Computed values

BEEF-vdW predicts that D019 Ir3W in P63/mmc has a density of states within about 0.4 eV of the Fermi energy of 0.614 states/eV per atom.
SCAN+rVV10 predicts that V2Se3Te in P-6m2 has a density of states within about 0.4 eV of the Fermi energy of 0.326 states/eV per atom, a spin polarization near the Fermi level of 1.05 % and a largest on-site spin moment of 1.178 Bohr magnetons.
GGA-PBEsol gives Ti3C2Sn MAX phase in P63/mmc a density of states within about 0.4 eV of the Fermi energy of 0.331 states/eV per atom.
HSE06 predicts that TaSi5C6 in P3m1 has a density of states within about 0.4 eV of the Fermi energy of 0.129 states/eV per atom.
r²SCAN predicts that Zn4Au4Y2CaSr in C2/m (-2.4% biaxial strain in the (001) plane) (remark: doubtful: the average over energy may be far from the value at the Fermi level itself, and can even change the other way) has a density of states within about 0.4 eV of the Fermi energy of 0.573 states/eV per atom.
r2SCAN+D3(BJ) predicts that SnInAg in Pmc21 has a density of states within about 0.4 eV of the Fermi energy of 0.366 states/eV per atom.
HSE06 predicts that VW2MoSi8 in P4/mmm has a density of states within about 0.4 eV of the Fermi energy of 0.180 states/eV per atom.
vdW-DF3-opt1 gives CoSc4 in P-1 a density of states within about 0.4 eV of the Fermi energy of 1.170 states/eV per atom.
GGA-PBEsol predicts that ZrPd8 in I4/mmm has a density of states within about 0.4 eV of the Fermi energy of 0.893 states/eV per atom, a shear modulus (VRH average) of 67.89 GPa, a Young's modulus E in the Hill approximation of 182.8 GPa, a C11 of 313.2 GPa, a C12 of 110.8 GPa and a C13 of 171.4 GPa.
rMS-RPBEl predicts that Ti3Te2 in I4/mmm has a density of states within about 0.4 eV of the Fermi energy of 0.802 states/eV per atom.
GGA-PBEsol gives Hg2OTe in Cm a density of states within about 0.4 eV of the Fermi energy of 0.131 states/eV per atom and a frequency of the highest optical mode at Γ in the computed cell of 378.8 1/cm.
HSE06 predicts that AlGa3NSbAs2 in Pm has a density of states within about 0.4 eV of the Fermi energy of 0.064 states/eV per atom and an energy relative to the composition-weighted average of Ga3AlNAs3 and Ga3AlNSb3 in their Pm forms of 24.63 meV per atom.
GGA-PBEsol predicts that CaAuAgGe2 in F222 has a density of states within about 0.4 eV of the Fermi energy of 0.309 states/eV per atom.
r2SCAN+D3(BJ) predicts that V4Se3S5 in Cm has a density of states within about 0.4 eV of the Fermi energy of 0.486 states/eV per atom, a spin polarization near the Fermi level of 65.00 %, a frequency of the highest optical mode at Γ in the computed cell of 402.7 1/cm, a largest on-site spin moment of 1.194 Bohr magnetons and an energy relative to the composition-weighted average of VSe2 and VS2 in their R-3m forms of -4.209 meV per atom.
LDA gives Zr2Se in Cmcm a density of states within about 0.4 eV of the Fermi energy of 0.625 states/eV per atom.
r2SCAN+SOC gives La2Cu in Pnnm a density of states within about 0.4 eV of the Fermi energy of 1.444 states/eV per atom.
HSE06 predicts that Cu3Au-type Pt3Hf has a density of states within about 0.4 eV of the Fermi energy of 0.063 states/eV per atom and a frequency of the highest optical mode at Γ in the computed cell of 180.7 1/cm.
HSE06 gives Al3Pd2Fe in P-3m1 (remark: not the ground state) a density of states within about 0.4 eV of the Fermi energy of 0.242 states/eV per atom, a spin polarization near the Fermi level of -14.29 % and a largest on-site spin moment of 2.758 Bohr magnetons.
r²SCAN predicts that Rh3Pt6ZnCd2 in C2/m has a density of states within about 0.4 eV of the Fermi energy of 0.770 states/eV per atom, a frequency of the highest optical mode at Γ in the computed cell of 215.6 1/cm and an energy relative to the composition-weighted average of RhPt2Zn and RhPt2Cd in their Cmmm forms of 6.207 meV per atom.
OFR2 gives Cu4CdCaO6 in Pmm2 (+3% biaxial strain in the (100) plane, other dimensions held) a density of states within about 0.4 eV of the Fermi energy of 0.301 states/eV per atom.
LDA predicts that FeB2 in Pmmn has a density of states within about 0.4 eV of the Fermi energy of 0.358 states/eV per atom.
r2SCAN+D3(BJ) gives NbRbF3 in Pm-3m (remark: doubtful: a missing or small moment may come from starting with too little spin, or none) a density of states within about 0.4 eV of the Fermi energy of 0.952 states/eV per atom.
HSE06 gives AuCu3Ba4 in P-6m2 a density of states within about 0.4 eV of the Fermi energy of 0.618 states/eV per atom, a shear modulus (VRH average) of 7.94 GPa, a Young's modulus E in the Hill approximation of 20.65 GPa, a frequency of the highest optical mode at Γ in the computed cell of 134.8 1/cm, an energy relative to the composition-weighted average of BaCu and BaAu in their P63/mmc forms of -20.30 meV per atom and a Hill-averaged Poisson ratio of 0.301.
HSE06 gives V3ZrB8 in P6/mmm a density of states within about 0.4 eV of the Fermi energy of 0.270 states/eV per atom.
r²SCAN predicts that MnNi4 in I4/m has a density of states within about 0.4 eV of the Fermi energy of 0.821 states/eV per atom, a spin polarization near the Fermi level of -60.66 %, a shear modulus (VRH average) of 90.37 GPa, a Young's modulus E in the Hill approximation of 233.6 GPa, a C11 of 287.4 GPa and a C12 of 119.5 GPa. When MnNi4 (alloy, Fm-3m) is measured, the Young's modulus is 191 GPa (nanoindentation).
HSE06 predicts that AgNiSrSi2 in F222 has a density of states within about 0.4 eV of the Fermi energy of 0.394 states/eV per atom and a frequency of the highest optical mode at Γ in the computed cell of 333.9 1/cm.
LDA predicts that B7AlN4P4 in P3m1 has a density of states within about 0.4 eV of the Fermi energy of 0.026 states/eV per atom.
rVV10 gives SnTi2ZrS8 in P2/m (-0.75% biaxial strain in the (001) plane) a density of states within about 0.4 eV of the Fermi energy of 0.161 states/eV per atom, an E_strain of 1.031 meV per atom and a mean in-plane stress (negative in compression) of -1.090 GPa.
LDA predicts that Al3InZn in Cm has a density of states within about 0.4 eV of the Fermi energy of 0.388 states/eV per atom.
HISS predicts that Nb8Te3Se in I4mm has a density of states within about 0.4 eV of the Fermi energy of 0.485 states/eV per atom.
r²SCAN predicts that Ti4PtS5Se5 in P3m1 has a density of states within about 0.4 eV of the Fermi energy of 0.263 states/eV per atom.
BLYP predicts that SrSnP in P21/m (remark: doubtful) has a density of states within about 0.4 eV of the Fermi energy of 0.375 states/eV per atom.